Compound  Space group  Case  Method  Remark  Result  experimental value
La₂YNi₉  R3̄m  -  SOGGA  doubtful: it includes the strain energy of another functional's geometry  E_f -0.3 eV per atom  -
AgHgSI  Pmma  -  LMBJ  -  direction-averaged hole mass mh (harmonic mean) 1.461 m_0  -
Al₂B₂P₃As  P3m1  -  HSE  doubtful: it includes the strain energy of another functional's geometry  E_f -0.2 eV per atom  -
VNi2Si2  I4/mmm  -  WC  -  DOS near EF (about ±0.2 eV) 0.477 states/eV per atom; degree of spin polarisation around EF -27.81 %; maximum spin magnetic moment on a single atom 0.924 μB  -
Pd₅Au₄  C2/m  -  GGA-PBEsol  -  average volume per atom 16 A^3/atom  -
YTaGe  P4/nmm  -  HSE  without LO-TO splitting  highest phonon wavenumber at q = 0 (without LO–TO splitting) 213 cm^-1  -
LuInO₃  Cmc2₁  -  r²SCAN+D3(BJ)  -  average volume per atom 13 A^3/atom  -
Hf₂NbVO₈F₂  Cm  P = 4 GPa  HSE  -  theoretical minimum direct energy gap 4.709 eV  -
TaVO₅  P1̄  -  GGA-PBEsol  -  unit cell dimension a 4.764 Å; cell length b 5.392 Å; c-axis lattice parameter 6.549 Å; ρ 6.706 g/cm3; mean NN distance 1.801 Å  -
Ga  R3̄m  -  GGA-PBEsol  -  average volume per atom 18 A^3/atom  Ga (Cmcm): volume = 18.63 Å³/atom (220 K, diffraction)
Be₂Hf  P6/mmm  uniaxial strain ε = +2.25% along [112̄0]  MS0  -  DOS near EF (about ±0.2 eV) 0.527 states/eV per atom; average Fermi velocity 4.888 10⁵ m/s; ΔE vs. the undeformed cell 4.762 meV atom⁻¹; tension-positive uniaxial stress 5.175 GPa  -
ordered Ga₀.₈₇₅Al₀.₁₂₅Se₀.₆₂₅S₀.₃₇₅  P3m1  (0001) in-plane biaxial strain of +2.25%  HSE06+D3  -  unit cell dimension a 3.775 Å; c-axis lattice parameter 31.98 Å; ρ 4.233 g/cm3; mean NN distance 2.430 Å; min. Al–1NN distance 2.447 Å; longest center-to-vertex distance in the Al coordination polyhedron 2.502 Å  -
Ta₈GaP₃  P422  -  r²SCAN  -  DOS near EF (about ±0.4 eV) 0.515 states/eV per atom  -
Cr3W3Ge2  R32  on the lattice of V3Cr3Ge2  LDA  -  DOS near EF (about ±0.2 eV) 0.565 states/eV per atom  -
La₂ZnSi  P4/mmm  -  TM  -  theoretical band gap 0.0 eV  -
Zr₈V₃CrIr₄  Pm3̄m  -  PET-OMat-S (machine-learned potential)  -  average volume per atom 18 A^3/atom  -
C15 HfW2  Fd-3m  on the lattice of TaW2  r²SCAN  -  mean NN distance 2.791 Å; ⟨d⟩ from the Hf site to its 16 NNs 3.129 Å  -
L12 HfIr₃  -  P = 2 GPa  BEEF-vdW  -  average volume per atom 16 A^3/atom  HfIr3 (Pm-3m) at ambient pressure: volume = 15.23 Å³/atom (diffraction)
Ru₄NiAl₅  C2/m  uniaxial strain ε = +1.5% along [010]  r²SCAN  -  average volume per atom 13 A^3/atom  -
Pd₆Si  P4/mmm  P = 4 GPa  WC  -  DOS near EF (about ±0.2 eV) 0.599 states/eV per atom  -
gamma-Ni₂SiO₄  -  (001) in-plane biaxial strain of +2%  HSE  -  maximum spin magnetic moment on a single atom 1.719 μB  unstrained Ni2SiO4 (Pnma): ordered moment = 2.03 μB (for Ni, 2 K, neutron powder diffraction)
Al₃ScO₆  R3̄  -  GGA-PBEsol  -  compression modulus 208 GPa  -
GaVO₄  Cmcm  uniaxial strain ε = -1.5% along [100]  HSE  -  theoretical band gap 4.9 eV  -
ZnSc₂SnO₆  R3  -  HSE  -  photon energy at which the absorption coefficient reaches 10 μm⁻¹ 5.856 eV; reflectivity at 589 nm 10.13 %; n(589 nm) 1.934; k at 589 nm 0.000; n(193 nm) 2.490; k at 193 nm 0.287  -
Fe2In3  P-3m1  -  r²SCAN  without LO-TO splitting  highest phonon wavenumber at q = 0 (without LO–TO splitting) 232 cm^-1  -
Nb₃Co₈Ni  P3m1  P = 12 GPa  r²SCAN  -  net magnetic moment μ 0.6 μB per atom  -
Ru₂PtAl₃  P4/mmm  P = 5 GPa  GGA-PBEsol  -  average volume per atom 13 A^3/atom  -
B1 ZnO  -  -  HSE  -  theoretical minimum direct energy gap 3.913 eV  ZnO (wurtzite, P63mc): band gap = 3.2 eV
YZrGe  P4/nmm  -  r²SCAN+SOC  -  theoretical band gap 0.0 eV  -
Sn3S2Se4  P-3m1  P-3m1 order with 17% unlike pairs  HSEsol  -  theoretical minimum direct energy gap 1.706 eV  -
Ag₆SO₆  R3̄  -  EV93  -  theoretical band gap 0.2 eV  -
ordered Hf₀.₅Ti₀.₅MoO₄  P2/m  -  r²SCAN  -  ⟨d⟩ from the Mo site to its 6 NNs 2.022 Å  -